Computed values

We ran r2SCAN meta-GGA on Ru3LaB2 (P6/mmm, hexagonal) and found that its magnetic moment is 0.0 μB/atom.
When the CaCsAs(001) surface (P4/nmm, tetragonal) is calculated with r2SCAN+rVV10, the surface energy is 0.2 J/m2.
We ran PBEsol on Si: the Si(001) surface with 1 B, 1 P, 1 Si and 1 H added, structure b29579 and found that its energy from the start is 0.10 eV.
We ran r2SCAN meta-GGA on IrBa2H (P3m1, trigonal) and found that its magnetic moment is 0.0 μB/atom.
When MgPd3B (Pm-3m) is calculated with r2SCAN meta-GGA, the density is 8.20 g/cm³, the energy above competing phases is 87 meV/atom, the cohesive energy is 4.49 eV/atom and the states at Fermi level is 0.62 per eV per atom.
When 5e15 cm⁻³ doped AlAs of thickness 0.8 µm is calculated with PBE phonon scattering with HSE06-matched bands in an energy-diffusion equation, the electrons' drift velocity at breakdown is 0.661 10⁷ cm/s.
When ZnThAsN (R-3m, rhombohedral) is calculated with DD-r2SCANH with spin-orbit coupling, the excess of the least direct gap over the band gap by DD-r2SCANH is 0.15 eV.
We ran r2SCAN+rVV10 on Bi2Ba2O5 (Pbam, orthorhombic) and found that its density is 8.01 g/cm³, its energy above competing phases is 16 meV/atom and its cohesive energy is 4.78 eV/atom.
When a solid solution of 40 mol% AlSb in GaSb, Be-doped at a level of 10^18.85 cm⁻³, grown under hydrogen (10^−3 bar, 400 °C, anion share 0.85) and thermally annealed at 350 °C is calculated with r2SCAN, the log10 of the holes per cm³ is 18.85, the acceptor level is 0.0177 eV and the supersaturation is -0.393 eV.
We ran r2SCAN meta-GGA on Ho2CF2 (P-3m1, trigonal) (remark: 4f moments left out) and found that its magnetic moment is 0.0 μB/atom.
When calcite-type GaBO3 is calculated with an optimally tuned hybrid (PBE-based, with a spin-orbit correction), the calculated excess of the least direct gap over the band gap, by the optimally tuned hybrid is 0.00 eV.
When Hg5P2Cl4 (P21, monoclinic) is calculated with r2SCAN+rVV10, the density is 6.56 g/cm³ and the cohesive energy is 1.99 eV/atom.
We ran DFT (PBE) on the Sn3Th5(101) surface (I4/mcm, tetragonal) and found that its work function is 3.4 eV.
We ran r2SCAN on Be/N co-doped GaAs (Be: 10^15.5 cm⁻³, N: 10^18.2 cm⁻³, growth temperature: 600 °C, anion share: 0.5) (remark: an upper limit) and found that its log10 of the compensating charge per cm³ is 12.
When GaN: GaN with 2 Mg added, and 2 Ga and 1 N removed, in charge state −1, structure f58fdd is calculated with PBEsol, the energy from the start is -0.59 eV.
We ran r2SCAN on ⅔ H + ⅓ SH on Si(111) at −1.5% strain and found that its electron affinity is 4.25 eV.
We ran DFT (PBE) on homoepitaxial growth of Al on Al(100) strained by +2%, at 146 K and a flux of 0.5 ML s⁻¹ and found that its descent barrier is 0.314 eV.
We ran HSE (33% exact exchange) defect energies in mass action on 10^19.25 cm⁻³ As-doped ZnTe from growth at 1000 °C and anion share 0.35 and found that its log10 of the holes per cm³ is 19.25, its log10 of the compensating charge per cm³ is 16.7 and its supersaturation is -0.186 eV.
When GaAs doped to 10^16.85 cm⁻³ with magnesium, grown at 580 °C in 10^−1 bar of hydrogen with the anion chemical potential a fraction 0.35 of the way from the anion-poor to the anion-rich limit, and subsequently annealed at 550 °C is calculated with HSE (33% exact exchange) defect energies in mass action (remark: an upper limit), the log10 of the compensating charge per cm³ is 12.
We ran HSE06+D3 on YOCl (P4/nmm) and found that its calculated band gap is 6.4 eV.
We ran r2SCAN meta-GGA on Th2ZnAs2O2 (P-4m2) and found that its calculated least direct gap is 0.39 eV.
We ran HSE06 defect energies in mass action on 4H-SiC:Al,Sn ([Al] = 10^17.5 cm⁻³, [Sn] = 10^17.2 cm⁻³, growth temperature 1700 °C, anion share 1) and found that its log10 of the holes per cm³ is 16.71, its log10 of the solubility per cm³ is 19.64 and its supersaturation is 0.308 eV.
When CrScSr3O6 (R-3c, rhombohedral) is calculated with r2SCAN meta-GGA, the formation energy is -3.1 eV/atom.
When Cs2NaTlF6 (Fm-3m) is calculated with r2SCAN, averaged at 300 K, the mean hole mass is 17.31 mₑ.
We ran r2SCAN+rVV10 on Tc2MoHf (Fm-3m, cubic) and found that its volume is 16 Å³/atom.
We ran a learned potential, on a structure that the potential relaxed and DFT didn't on Rh4PrGe12 (Im-3, cubic) and found that its volume by a learned potential, on a structure that it relaxed and DFT didn't is 18.29 Å³ per atom, its formation energy by a learned potential, on a structure that it relaxed and DFT didn't is -0.261 eV per atom and its energy above rivals by a learned potential, on a structure that it relaxed and DFT didn't is 173 meV per atom.
We ran r2SCAN meta-GGA on Cu2LuSi2 (I4/mmm, tetragonal) and found that its magnetic moment is 0.0 μB/atom.
When RbH (Pm-3m, cubic) is calculated with HSE06 hybrid DFT, the calculated least direct gap is 4.30 eV. Experiment gives RbH (Fm-3m) an optical gap of 4.91 eV (at an unstated temperature, by optical transmission).
We ran r2SCAN+rVV10 on Ba3MgSe2S3 (P63/mcm) and found that its volume is 26 Å³/atom.
We ran r2SCAN+rVV10 on cubic CdO2 and found that its density is 6.47 g/cm³, its energy above competing phases is 176 meV/atom and its cohesive energy is 3.06 eV/atom.
We ran DFT-LDA on Rb2SrHgF6 (P21/c) and found that its formation energy is -2.9 eV/atom.
When NC–Si–O–Si–H dimers at +2% strain is calculated with r2SCAN ΔSCF with a full core hole, the N 1s shift is -0.93 eV and the Si 2p shift of the left atom is 1.46 eV.